Calculated properties

L10 CoPt [P4/mmm], alternating spin-up and spin-down (100) planes; GGA-PBE; V/N: 13.4 Å^3/atom; vs expt.: CoPt (P4/mmm): volume 13.34 Å³/atom (diffraction)
wurtzite aluminum antimonide; GGA-PBEsol; V/N: 29.3 Å^3/atom; vs expt.: AlSb (F-43m): volume 28.86 Å³/atom (diffraction)
tetragonal copper gallium diselenide [P4/mmm], +3% axial strain in the [001] direction; GGA-PBEsol; V/N: 18.0 Å^3/atom; vs expt.: unstrained CuGaSe2 (I-42d): volume 21.76 Å³/atom (293 K, diffraction)
hexagonal Br3Cd2Cl3Cs2 [P-6m2]; GGA-PBE; V/N: 35.1 Å^3/atom
hexagonal BrIn2Sb [P-6m2]; rev-vdW-DF2; V/N: 34.1 Å^3/atom
cubic magnesium oxide [Pm-3n]; RPBE; V/N: 15.7 Å^3/atom; vs expt.: MgO (Fm-3m): volume 9.31 Å³/atom (296 K, diffraction)
TiVO4 [P-421m], +1% uniaxial strain along [110]; GGA-PBEsol; V/N: 10.1 Å^3/atom
tetragonal Se5Sn4Zn [I4/mmm]; MACE-MPA-0 (machine-learned potential); V/N: 27.6 Å^3/atom
Pb2Hg3S5 [I-4m2]; PET-OMat-S (machine-learned potential); V/N: 30.4 Å^3/atom
hexagonal Cl3FeRb [P6_3/mmc], (0001) plane strained biaxially by +1%; GGA-PBEsol; V/N: 24.6 Å^3/atom
tetragonal GaIn3Se4 [I422], (110) plane strained biaxially by +1.2%; GGA-PBEsol; V/N: 25.8 Å^3/atom
Hf2Ge [I4/mcm], +1.5% biaxial strain in the (100) plane; PET-MAD-S 1.6 (machine-learned potential); V/N: 19.5 Å^3/atom
orthorhombic Al4AuCu [Cccm], -1.2% axial strain in the [100] direction; EAM (force field); V/N: 17.2 Å^3/atom
cubic CdLu4Pt [F-43m]; SevenNet-0 (machine-learned potential); V/N: 25.1 Å^3/atom
rhombohedral HfNiO3 [R-3]; PET-OMat-S (machine-learned potential); V/N: 11.5 Å^3/atom
In2Si2O7 [C2/m], -1% biaxial strain in the (001) plane; GGA-PBEsol; V/N: 11.9 Å^3/atom; vs expt.: unstrained In2Si2O7 (C2/m): volume 11.89 Å³/atom (300 K, diffraction)